With MACE-MPA-0 (machine-learned potential), we obtain for rhombohedral GeO₁₂SiSn₂Zn₄ (#146) a volume of 11 Å³/atom.
Calculations on orthorhombic Ba₃HfO₉Ti₂ (#25) (uniaxial strain ε = +1.6% along [010]) with DFT-r2SCAN yield a volume of 14 Å³/atom.
Calculations on cubic Br₃CsPb (#221) with DFT-PBEsol yield a volume of 41 Å³/atom. Measurements on Br3CsPb (Pm-3m) find a volume of 40.45 Å³/atom (diffraction).
Calculations on trigonal NbSe₃TeW (#156) with PBE+D3(BJ) yield a volume of 21 Å³/atom.
With DFT-PBEsol, we obtain for cubic Al₂NV₃ (#213) a volume of 12 Å³/atom.
Calculations on γ-Li₃O₄P with DFT-PBE yield a volume of 10 Å³/atom. When Li3O4P (Pnma) is measured, the volume is 9.89 Å³/atom (diffraction).
Calculations on RhPtNi3Al10 (Pm) with MACE-MPA-0 (machine-learned potential) yield a volume of 16 Å³/atom.
With RPBE, we obtain for rhombohedral F₃Rh (#167) a volume of 13 Å³/atom. Measurements on F3Rh (R-3c) find a volume of 11.64 Å³/atom (diffraction).